First-principles data

KSe2Ti (#160), (11-20) surface plane, 3.7 Å film
functional: GGA-PBE
largest spin moment on one atom: 0.871 μB

marcasite FeTe2, (110) surface plane, 11.9 Å film
functional: GGA-PBE
remark: doubtful
computed band gap: 0.00 eV
measured: bulk FeTe2 (marcasite, Pnnm): band gap 0.92 eV (polycrystal, thermal gap, from data above 600 K)

AlFe4GeO8 (#216)
functional: GGA-PBEsol
largest spin moment on one atom: 3.693 μB
energy of mixing from Fe2AlO4 and Fe2GeO4 in the Fd-3m structure: -9.492 meV/atom

rock-salt CaTe (Fm-3m)
functional: LDA
volume: 30.2 Å³/atom
measured: volume 31.93 Å³/atom (diffraction)

BiSbTe3 (#8), sheet, 1 layer
functional: MACE-MPA-0 (machine-learned potential)
remark: doubtful: it includes the strain energy of another functional's geometry
energy of formation: -0.20 eV/atom

BaHfZn2 (#123), substitutional Ta on the Hf site (TaHf), 1 in 8
functional: GGA-PBEsol
lattice constant c: 7.595 Å
mean distance from the doped site to its 8 nearest neighbours: 2.772 Å
change in volume per atom: -0.511 %

Ti2VN3 (I4/mmm)
functional: r²SCAN
density of states within about 0.2 eV of the Fermi level: 0.519 states/eV per atom

MoP (#187), (11-20) surface plane, 11.3 Å film
functional: RPBE
work function: 4.29 eV

Ge2Si2TiW (#22), substitutional vanadium on the Ti site, 16.7% V
functional: r²SCAN
density of states within about 0.4 eV of the Fermi level: 0.371 states/eV per atom

wurtzite CdSe (#186), (11-20) surface plane, 4.3 Å film
functional: GGA-PBE
remark: doubtful: it includes the strain energy of another functional's geometry
surface energy: 0.20 J/m2

NbPS (Immm)
functional: GGA-PBE
volume: 16.3 Å³/atom
measured: volume 16.08 Å³/atom (diffraction)

Al2CuNi (#123), (110) surface plane, 8.2 Å film
functional: GGA-PBEsol
mean distance to the nearest neighbour: 2.463 Å
distance between the film's outermost nuclei: 6.312 Å
shortest distance between two atoms: 2.384 Å

Cl3F5I3Sb (#1)
functional: PBE0
computed band gap: 3.40 eV

Ge5C (I-4m2), neutral H interstitial, 30-atom cell, Ge-rich
functional: SevenNet-l3i5 (machine-learned potential)
defect formation energy: -0.26 eV

Hf3SeS5 (P31m)
functional: PET-OMat-S+D3(BJ) (machine-learned potential)
shear modulus (Hill average): 25.64 GPa
Young's modulus (Hill average): 62.64 GPa
highest zone-centre vibration of the computed cell: 323.3 cm⁻¹
energy of mixing from HfSe2 and HfS2 in the P-3m1 structure: 1.789 meV/atom
Poisson's ratio (Hill average): 0.222

rutile CrO2 (#136), (100) surface plane, 6.6 Å film
functional: GGA-PBEsol
density of states within about 0.2 eV of the Fermi level: 0.403 states/eV per atom
spin polarisation near the Fermi level: 99.98 %
largest spin moment on one atom: 1.839 μB